DFT results

[HSE03] PZT 50/50 (R3m): calculated E_g^dir = 4.038 eV
[RPBE] Hf2Zr3O10 (R-3m) (remark: doubtful: it includes the strain energy of another functional's geometry): formation energy = -3.33 eV atom⁻¹
[DFT (LDA)] SiGe (Pmma): lowest optical phonon frequency at Γ (imaginary shown as negative) = 101.2 1/cm
[PBE+D4] β-gallium(II) sulfide, initial space group P63/mmc: average volume per atom = 21.2 Å^3/atom [lab value: volume 21.57 Å³/atom (diffraction)]
[DFT (r2SCAN)] wurtzite silicon carbide, initial structure: wurtzite: ΔE relative to R3m = 3.31 meV atom⁻¹
[DFT-PBE] LiRbSO (P3m1): directionally averaged hole effective mass (harmonic mean) = 2.650 m_0
[PBE0@PBE] PbMgS2 (R3m), at 6 GPa: calculated E_g^dir = 2.877 eV
[DFT-PBEsol] L10 PdNi (P4/mmm): magnetization M = 0.52 μB/atom
[hybrid DFT (HSE06)] cadmium chloride (R-3m): calculated E_g^dir = 4.773 eV [lab value: band gap 6.4 eV (single crystal, near-normal-incidence reflectance)]
[DFT-PBEsol] lead iron tin oxide PbFe2SnO6 (R3), -2.4% strain applied along the [0001] axis: highest spin magnetic moment among all atomic sites = 3.653 Bohr magnetons, strain-induced change in total energy = 3.318 meV atom⁻¹, longitudinal stress in uniaxial tension (+) or compression (−) = -3.476 GPa
[DFT-PBE] Ge5S2Se3 (R-3m): formation energy = -0.20 eV atom⁻¹
[SevenNet-l3i5 (machine-learned potential)] CrB-type calcium monosilicide: average volume per atom = 23.8 Å^3/atom [lab value: volume 24.22 Å³/atom (diffraction)]
[GFN1-xTB (tight binding)] Ge2C3 (R3m) (remark: doubtful: it relaxed to a cell whose proportions differ from the given one's by over 8%): electronic density of states near the Fermi level (within about 0.2 eV) = 0.150 states/eV per atom
[DFT-PBE] intermetallic Pt3Fe (Cmmm), under biaxial strain of +3% in the (001) plane: magnetization M = 1.03 μB/atom [lab value: unstrained Pt3Fe (disordered, Fm-3m): saturation moment per atom 1 μB (disordered by plastic deformation, 24.9 at.% Fe)]
[DFT (r2SCAN)] SbAl (I4_1/amd): electronic density of states near the Fermi level (within about 0.2 eV) = 0.480 states/eV per atom, average band velocity magnitude at E_F = 10.95 10⁵ m/s
[PET-OMat-S+D3(BJ) (machine-learned potential)] lithium lead titanium oxide Li2PbTiO4 (I-4m2), at p = 2 GPa: average volume per atom = 12.2 Å^3/atom
[GW (G0W0 from PBE)] P-gold(I) bromide: calculated band gap = 2.54 eV
[DFT (r2SCAN)] PbSnSi4Ge6 (Pm), biaxially strained by -4.5% in the (010) plane, cell otherwise fixed: strain-induced change in total energy = 61.51 meV atom⁻¹, average in-plane stress (tensile positive) = -9.738 GPa
[MACE-MPA-0 (machine-learned potential)] intermetallic Ni4AgCuSn2 (R-3m), under biaxial strain of -0.75% in the (10-10) plane: average volume per atom = 14.0 Å^3/atom
[PET-OMat-S (machine-learned potential)] hafnium zirconium chromium nitride HfZrCrN3 (P3m1): bulk modulus B = 217 GPa
[RPBE] zinc blende gallium nitride (F-43m) (remark: doubtful: it includes the strain energy of another functional's geometry): ΔE relative to the WZ phase = 5.94 meV atom⁻¹
[DFT-PBEsol] scandium indium aluminum nitride Sc2In2Al3N7 (R3m), under biaxial strain of +3% in the (0001) plane: effective mass of electrons = 0.54 m_0
[GW (G0W0 from PBE)] MoSSe (P-3m1) (remark: doubtful): calculated band gap = 1.12 eV [lab value: MoSSe (Janus 1H monolayer, P3m1): optical gap 1.75 eV (monolayer, 77 K, photoluminescence)]
[rev-vdW-DF2] Ge4Se3Te (Pm), under biaxial strain of -2.4% in the (001) plane: average volume per atom = 24.0 Å^3/atom